DFT results

Compound, Symmetry, Theory, Result, observed
tetragonal Cu₃Ge, "I4/mmm, no. 139", r2SCAN meta-GGA, ρ 8.86 g cm⁻³; decomposition energy (negative if stable) 34 meV per atom; cohesive energy 3.85 eV atom⁻¹; DOS at the Fermi level 0.26 per eV per atom, -
tetragonal Zr₂Si₃, "I-4m2, no. 119", r2SCAN meta-GGA, ρ 5.18 g cm⁻³; decomposition energy (negative if stable) 5 meV per atom; cohesive energy 5.86 eV atom⁻¹; DOS at the Fermi level 0.22 per eV per atom, -
orthorhombic Ga₆N, "Immm, no. 71", HSE06 hybrid DFT, ρ 5.36 g cm⁻³; decomposition energy (negative if stable) 240 meV per atom, -
rhombohedral SnRhRu₃Sc₃, "R-3m, no. 166", r2SCAN meta-GGA, ρ 8.45 g cm⁻³; decomposition energy (negative if stable) -20 meV per atom; cohesive energy 5.67 eV atom⁻¹; DOS at the Fermi level 0.35 per eV per atom, -
orthorhombic CuTlSe₄, "P2₁2₁2₁, no. 19", r²SCAN+rVV10, ρ 6.53 g cm⁻³; decomposition energy (negative if stable) 17 meV per atom; cohesive energy 3.06 eV atom⁻¹, -
Na4Ba4CaCd3Ga4Se16, I-4, r2SCAN meta-GGA, ρ 4.71 g cm⁻³; cohesive energy 3.55 eV atom⁻¹, -
tetragonal InCd, "P4/mmm, no. 123", r²SCAN+rVV10, ρ 8.08 g cm⁻³; decomposition energy (negative if stable) 35 meV per atom; cohesive energy 1.95 eV atom⁻¹; DOS at the Fermi level 0.40 per eV per atom, -
sulvanite VCu₃S₄, -, r2SCAN meta-GGA, ρ 3.95 g cm⁻³; decomposition energy (negative if stable) -122 meV per atom; cohesive energy 4.24 eV atom⁻¹, density = 3.86 g/cm³ (sulvanite)
Sc4AsSe3, P63/mmc, r2SCAN meta-GGA, ρ 4.93 g cm⁻³; decomposition energy (negative if stable) 9 meV per atom; cohesive energy 5.11 eV atom⁻¹; DOS at the Fermi level 0.43 per eV per atom, -
orthorhombic MoBi₂O₆, "Pca2₁, no. 29", DFT (PBEsol), ρ 8.24 g cm⁻³, "density = 8.26 g/cm³ (γ, koechlinite, pycnometry)"
tetragonal CuNiSi₄, "P4/mmm, no. 123", r2SCAN meta-GGA, ρ 4.68 g cm⁻³; decomposition energy (negative if stable) 162 meV per atom; cohesive energy 4.57 eV atom⁻¹; DOS at the Fermi level 0.33 per eV per atom, -
hexagonal AlP, "P6₃mc, no. 186", r²SCAN+rVV10, ρ 2.35 g cm⁻³; decomposition energy (negative if stable) -559 meV per atom; cohesive energy 4.37 eV atom⁻¹, "AlP (F-43m): cohesive energy = 4.31 eV per atom (with the zero-point energy taken out); AlP (cubic, F-43m): density = 2.4 g/cm³ (300 K)"
Cs2LiAsO3, P21/m, r2SCAN meta-GGA, ρ 4.26 g cm⁻³; decomposition energy (negative if stable) 20 meV per atom; cohesive energy 3.82 eV atom⁻¹, -
monoclinic Tm₃O₄F, "C2/m, no. 12", r2SCAN meta-GGA, ρ 9.62 g cm⁻³; decomposition energy (negative if stable) 52 meV per atom, -
triclinic Ti₂Ag₃NaSe₆, "P1, no. 1", r²SCAN+rVV10, ρ 5.88 g cm⁻³; decomposition energy (negative if stable) 59 meV per atom; cohesive energy 3.87 eV atom⁻¹, -
tetragonal Ir₂SrAs₂, "I4/mmm, no. 139", r2SCAN meta-GGA, ρ 10.23 g cm⁻³; decomposition energy (negative if stable) 29 meV per atom; cohesive energy 5.05 eV atom⁻¹; DOS at the Fermi level 0.41 per eV per atom, -